Computed values

HSE06 hybrid DFT run on Ag24MnP24S23 in P1 finished: calculated band gap = 0.69 eV
HSE06 hybrid DFT run on OsGa3 in P42/mnm, tetragonal finished: calculated least direct gap = 1.48 eV, calculated band gap with spin-orbit coupling = 1.14 eV
r2SCAN meta-GGA run on Hf2CoCuGe2 in P3m1, trigonal finished: magnetic moment = 0.00 μB per atom
r2SCAN+rVV10 run on Rb2Te3 in Pnma, orthorhombic finished: calculated band gap = 0.91 eV
r2SCAN+U+rVV10 run on CaCu2O4 in I41/amd, tetragonal finished: formation energy = -1.33 eV per atom
r2SCAN meta-GGA run on Zr13Zn2 in P-1, (1-10) surface finished: surface energy = 1.75 J/m²
DFT-LDA run on Cu7Ge in Fm-3m, cubic finished: magnetic moment = 0.00 μB per atom
r2SCAN meta-GGA run on YIn2Sn (110) in P4/mmm, tetragonal finished: work function = 3.78 eV
HSE06 hybrid DFT run on MgP2O6 in C2/c, monoclinic finished: volume = 11.4 Å³ per atom
HSE06 hybrid DFT run on La3SbTe2 in Immm, orthorhombic finished: calculated band gap = 0.00 eV
r2SCAN+U run on brannerite-type ZnV2O6 finished: calculated band gap = 2.64 eV; vs experiment: band gap 2.09 eV (powder, diffuse reflectance)
SCAN run on Ba2Mg(AsO4)2 in P21/c, monoclinic finished: calculated least direct gap = 4.37 eV